When scrutinyite-type tin(IV) oxide ((001)-plane biaxial strain: +0.8%) is calculated with DFT (PBEsol) (remark: doubtful), the static dielectric constant ε_0 is 13.2. Measurements on unstrained SnO2 (cassiterite, P42/mnm) find a static permittivity of 14 (natural mineral grains).

When NaRbK2OI2 (I4mm) is calculated with DFT (r2SCAN), the conduction-band effective mass is 0.36 m_e.

We ran DFT (r2SCAN) on arsenious oxide (P31c, No. 159) (at 2.5 GPa) and found that its ΔV/V_0 is -10.61 %.

We ran hybrid DFT (HSE06) on ordered MgTe₀.₇₅S₀.₂₅ (Cm, No. 8) and found that its volume per atom is 30.6 Å³ per atom.

We ran DFT (LDA) on GaHg₂CuTe₂S₂ (P1, No. 1) (remark: doubtful: it includes the strain energy of another functional's geometry) and found that its ΔH_f is -0.31 eV per atom.

When AlGaSe₃ (Cc, No. 9) (at the lattice parameters of GaAlS₃) is calculated with DFT (r2SCAN), the mean high-frequency relative permittivity is 6.705 and the zero-frequency electronic refractive index (directional average) is 2.589.

We ran DFT (PBEsol) on AlZnNi (Pmmm, No. 47) and found that its minimum optical phonon frequency ω_min at the Γ point (imaginary modes negative) is 120.3 cm⁻¹.

When PtNbHfSe₆ (P3m1, No. 156) is calculated with DFT (PBEsol) (remark: doubtful: it includes the strain energy of another functional's geometry), the ΔH_f is -0.82 eV per atom.

When Al₃BN₄ (P4̄3m, No. 215) (at 6 GPa) is calculated with r2SCAN+D4, the volume per atom is 8.9 Å³ per atom.

We ran DFT (LDA) on Pt₂Au (P3̄m1, No. 164) (at the lattice parameters of IrPt₂) and found that its DOS within ~0.2 eV of E_F is 1.125 states/eV per atom and its Fermi velocity averaged over the Fermi surface is 4.386 10⁵ m/s.

When sodium ozonide (P2₁, No. 4) (at 5 GPa) is calculated with optB88-vdW (remark: doubtful: the cell's symmetry or starting geometry may have kept it from a lower structure), the volume per atom is 11.5 Å³ per atom. Measurements on NaO3 (Imm2) at ambient pressure find a volume of 13.33 Å³/atom (diffraction).

When Au₂Cs₃Br (Immm, No. 71) (at 4 GPa) is calculated with DFT (PBEsol) (remark: without LO-TO splitting), the ω_max(Γ) is 132 cm⁻¹.

We ran TASK on CuLi₅O₄ (C2/m, No. 12) and found that its calculated E_gap is 1.55 eV.

We ran DFT (PBEsol) on NbSi₄GeC₄ (Cm, No. 8) and found that its K_0 is 174 GPa.

We ran DFT (LDA) on Na2Ca2AsP (P-4m2) (remark: doubtful) and found that its hole eff. mass (directional harmonic avg.) is 2.415 m_e.

When YVO4 (I41/amd) is calculated with DFT (PBEsol), the K_0 is 138 GPa. Experiment gives YVO4 (I41/amd) a bulk modulus of 130 GPa (powder, high-pressure X-ray diffraction in nitrogen).

We ran Tersoff (force field) on 2H-SiC (P63mc) (+1.5% biaxial strain in the (11-20) plane) and found that its elastic strain energy is 7.899 meV per atom and its average in-plane normal stress (+ tensile, − compressive) is 8.144 GPa.

We ran DFT (PBEsol) on PdHfSi (P6̄m2, No. 187) and found that its Debye temperature derived from elastic moduli is 363.3 K.

We ran DFT (r2SCAN) on ZrPd2P2 (P-3m1) and found that its calculated E_gap is 0.00 eV.

We ran MS1 on Co₃CdO₄ (P4̄m2, No. 115) (remark: not the ground state) and found that its net magnetization is 1.12 μB/atom.

When SnSiGe2 (Pmm2) (-2.4% uniaxial strain along [100]) is calculated with DFT (r2SCAN), the lattice parameter along the a axis is 4.016 angstrom, the cell length b is 4.144 angstrom, the cell parameter along the c axis is 5.910 angstrom, the ρ_calc is 4.931 g/cm3, the mean nearest-neighbour distance is 2.479 angstrom and the smallest first-neighbour distance of silicon is 2.426 angstrom.

When Pb₂BeS₃ (Immm, No. 71) is calculated with LAK, the DOS within ~0.2 eV of E_F is 0.038 states/eV per atom.

When ordered Ba₀.₅Sr₀.₅AgP (P3̄m1, No. 164) is calculated with hybrid DFT (HSE06), the volume per atom is 24.8 Å³ per atom.

When AuNCO (Cmcm, No. 63) is calculated with HSE06+D3(BJ), the ΔH_f is 0.52 eV per atom.

When Ir₂LaB₂C (I4/mmm, No. 139) is calculated with DFT (PBEsol), the electron-phonon resistivity at 300 K is 14.3 micro-ohm cm.

When wurtzite boron monophosphide ((101̄0)-plane biaxial strain: +0.5%) is calculated with PET-OMAD-S+D3(BJ) (machine-learned potential), the volume per atom is 11.4 Å³ per atom. Measurements on unstrained BP (F-43m) find a volume of 11.77 Å³/atom (diffraction).

When Mg₃NBi (Pm3̄m, No. 221) is calculated with r2SCAN+SOC, the calculated E_g^dir is 0.970 eV.

When Cd₅Ca (P6/mmm, No. 191) is calculated with PBEsol+SOC, the ΔH_f is -0.19 eV per atom.

We ran PET-OMAD-S (machine-learned potential) on AuNaSe₂ (C2/m, No. 12) and found that its K_0 is 29 GPa.

We ran MACE-MPA-0 (machine-learned potential) on alpha-bismuth iron oxide (-1.5% uniaxial deformation along [0001]) and found that its minimum optical phonon frequency ω_min at the Γ point (imaginary modes negative) is 83.38 cm⁻¹.

When ordered Sb₂S₀.₅Se₁.₅Te (R3m, No. 160) is calculated with HSE06+D3(BJ), the conduction-band effective mass is 0.28 m_e.

We ran DFT (r2SCAN) on Ag₂SrGeS₃Se (P1, No. 1) (remark: doubtful) and found that its mean high-frequency relative permittivity is 6.340 and its zero-frequency electronic refractive index (directional average) is 2.518.